Calculated properties

At the HSE06 hybrid DFT level, cubic CsK2Sb (-1% biaxial strain in the (001) plane) shows a computed energy band gap of 1.63 eV. When unstrained CsK2Sb (Fm-3m) is measured, the band gap is 1.0 eV.
At the HSE06+BSE level, monoclinic NaHF [C2/m] shows a ground-state direct-exciton binding energy of 2.285 eV, a lowest dipole-allowed exciton energy of 6.078 eV and a refractive index n at 589 nm with electron-hole interaction of 1.417.
According to M06-SX, monoclinic Cu2GeS3 [Cc] (+0.5% biaxial strain in the (010) plane) has a computed energy band gap of 1.52 eV. Experiment gives unstrained Cu2GeS3 (Cc) a band gap of 1.59 eV (exciton photoluminescence).
According to DFT-LDA, hexagonal Mg3ZnO4 [P-6m2] has a formation energy per atom of -2.65 eV per atom.
At the MACE-MPA-0 (machine-learned potential) level, VPd [Pmma] (+1.5% uniaxial strain along [100]) shows a volume per atom of 14.4 A^3/atom.
According to r2SCAN meta-GGA, hexagonal SrPdSi [P6_3/mmc] (remark: doubtful) has a c-axis resistivity scaling figure of merit (ρ_0λ) of 53.44 10⁻¹⁶ Ω m².
According to SCAN, trigonal Ba2Al2Se5 [P-3m1] (remark: doubtful) has a harmonic mean of the directional hole effective masses of 0.805 m_0.
According to HSE06 hybrid DFT, orthorhombic SnGeSi6 [Pmm2] (at 2 GPa) has a computed lowest direct band-gap energy E_dir of 0.816 eV.
At the r2SCAN+SOC level, hexagonal ZrCu2Al [P6_3/mmc] shows a formation energy per atom of -0.40 eV per atom.
At the WC level, orthorhombic KLi2Bi [Pmmn] shows a volume per atom of 28.7 A^3/atom.
At the r2SCAN meta-GGA level, monoclinic ZrMo2O8 [C2/c] (-0.8% uniaxial strain along [010]) shows a d_max from Mo to its first coordination shell of 2.054 Å and an avg. transverse strain ε_T of 0.214 %.
At the r2SCAN+SOC level, tetragonal CoSn2 [I4/mcm] (+1.2% uniaxial strain along [100]) shows a volume per atom of 18.1 A^3/atom. Experimentally, unstrained CoSn2 (I4/mcm) has a volume of 18.42 Å³/atom (diffraction).